Comparing methods with experiment: net moment

### FeCl2 (R-3m)
| source | value | notes |
|---|---|---|
| PBE | 1.333 μB/atom | calculated |
| PBEsol | 1.333 μB/atom | calculated |
| HSE06 | 1.333 μB/atom | calculated |
| LDA | 1.333 μB/atom | calculated |
| r2SCAN | 1.333 μB/atom | calculated |
| expt. | 1.467 μB | saturation moment per atom, single crystal, in a saturating field, 4.2 K, saturation magnetisation above the metamagnetic transition |

### EuMgSi (Pnma)
| source | value | notes |
|---|---|---|
| r2SCAN | 2.333 μB/atom | calculated |
| PBE+U | 0 μB/atom | calculated |
| PBE | 2.333 μB/atom | calculated |
| expt. | 2.3 μB | saturation moment per atom, powder, 3 K, vibrating sample magnetometry |

### π-GdBO3 (C2/c)
| source | value | notes |
|---|---|---|
| PBE+U | 1.4 μB/atom | calculated |
| r2SCAN | 0 μB/atom | calculated |
| expt. | 1.32 μB | saturation moment per atom, powder, 2 K, magnetisation saturated in 9 T |

### Fe (Im-3m)
| source | value | notes |
|---|---|---|
| PBEsol | 2.091 μB/atom | calculated |
| r2SCAN | 2.419 μB/atom | calculated |
| LDA | 1.958 μB/atom | calculated |
| PBE | 2.041 μB/atom | calculated |
| WC | 2.02 μB/atom | calculated |
| expt. | 2.22 μB | saturation moment per atom, from saturation magnetisation |

### LiCuVO4 (Imma)
| source | value | notes |
|---|---|---|
| HSE06 | 0.143 μB/atom | calculated |
| r²SCAN0 | 0.143 μB/atom | calculated |
| r2SCAN | 0 μB/atom | calculated |
| PBE+U | 0.143 μB/atom | calculated |
| PBEsol | 0.143 μB/atom | calculated |
| expt. | 0.1643 μB | saturation moment per atom, single crystal, in a saturating field, along c, 1.3 K, pulsed-field magnetisation |

### CeCuSn (P63/mmc)
| source | value | notes |
|---|---|---|
| PBEsol | 0.309 μB/atom | calculated |
| PBE | 0.317 μB/atom | calculated |
| r2SCAN | 0.347 μB/atom | calculated |
| expt. | 0.3333 μB | saturation moment per atom, in a saturating field, 5 K, VSM magnetisation at 80 kOe |

### U3As4 (I-43d)
| source | value | notes |
|---|---|---|
| MS0 | 0.856 μB/atom | calculated |
| PBEsol | 0.844 μB/atom | calculated |
| HSEsol | 0.857 μB/atom | calculated |
| r2SCAN | 0.857 μB/atom | calculated |
| HSE06 | 0.857 μB/atom | calculated |
| expt. | 0.733 μB | saturation moment per atom, Th3P4 type |
| expt. | 0.784 μB | saturation moment per atom, Th3P4 type |

### Sc2MnIr5B2 (P4/mbm)
| source | value | notes |
|---|---|---|
| r2SCAN | 0 μB/atom | calculated |
| PBE | 0 μB/atom | calculated |
| expt. | 0.12 μB | saturation moment per atom, approximate |

### spinel ZnCr2S4
| source | value | notes |
|---|---|---|
| PW91 | 0.857 μB/atom | calculated |
| PBE | 0.857 μB/atom | calculated |
| r2SCAN | 0.857 μB/atom | calculated |
| LAK | 0.857 μB/atom | calculated |
| LDA | 0.848 μB/atom | calculated |
| expt. | 0.8571 μB | saturation moment per atom, single crystal, in a saturating field, 1.5 K, pulsed-field magnetisation |

### orthorhombic LaFeO3 (Pnma)
| source | value | notes |
|---|---|---|
| r2SCAN | 0 μB/atom | calculated |
| PBEsol | 0.578 μB/atom | calculated |
| r²SCAN+U+rVV10 | 0 μB/atom | calculated |
| LDA | 0.52 μB/atom | calculated |
| PBE | 0 μB/atom | calculated |
| expt. | 0.0088 μB | saturation moment per atom, orthorhombic perovskite, single crystal, in a saturating field, weak ferromagnetic moment of canted antiferromagnet, bulk |

### KCoAsO4 (R-3)
| source | value | notes |
|---|---|---|
| r²SCAN+U | 0 μB/atom | calculated |
| r2SCAN | 0 μB/atom | calculated |
| r²SCAN+U+rVV10 | 0 μB/atom | calculated |
| PBE+U | 0.429 μB/atom | calculated |
| expt. | 0.3143 μB | saturation moment per atom, powder, in a saturating field, 2 K, SQUID magnetisation |

### L10 CoPt (P4/mmm)
| source | value | notes |
|---|---|---|
| HSE06 | 1.253 μB/atom | calculated |
| optB88-vdW | 1.087 μB/atom | calculated |
| LDA (VWN) | 1.077 μB/atom | calculated |
| r2SCAN | 1.221 μB/atom | calculated |
| PBE | 1.132 μB/atom | calculated |
| expt. | 1.2 μB/atom | - |

### GdCo2B2 (I4/mmm)
| source | value | notes |
|---|---|---|
| PBEsol | 1.401 μB/atom | calculated |
| HSE06 | 1.396 μB/atom | calculated |
| PBE | 0 μB/atom | calculated |
| PBEsol+SOC | 1.391 μB/atom | calculated |
| r2SCAN | 1.416 μB/atom | calculated |
| expt. | 1.28 μB | saturation moment per atom |
| expt. | 1.4 μB | saturation moment per atom, single crystal |

### UTeSe (Pnma)
| source | value | notes |
|---|---|---|
| r2SCAN | 0.677 μB/atom | calculated |
| PBEsol | 0.67 μB/atom | calculated |
| LDA | 0.667 μB/atom | calculated |
| HSE06 | 0.671 μB/atom | calculated |
| vdW-DF2 | 0.673 μB/atom | calculated |
| expt. | 0.54 μB | saturation moment per atom, magnetisation |
| expt. | 0.3 μB | saturation moment per atom, PbCl2 type |

### K4Fe3F12 (R-3m)
| source | value | notes |
|---|---|---|
| PBE | 0.001 μB/atom | calculated |
| expt. | 0.285 μB/atom | at 10 K, by magnetisation and neutron diffraction, on a powder |

### Fe2CrAl (Fm-3m)
| source | value | notes |
|---|---|---|
| WC | 0.222 μB/atom | calculated |
| r2SCAN | 0 μB/atom | calculated |
| PBEsol | 0.236 μB/atom | calculated |
| LDA | 0 μB/atom | calculated |
| PBE | 0.241 μB/atom | calculated |
| expt. | 0.417 μB | saturation moment per atom, L21, 4.2 K |
| expt. | 0.3952 μB | saturation moment per atom, 2 K, SQUID |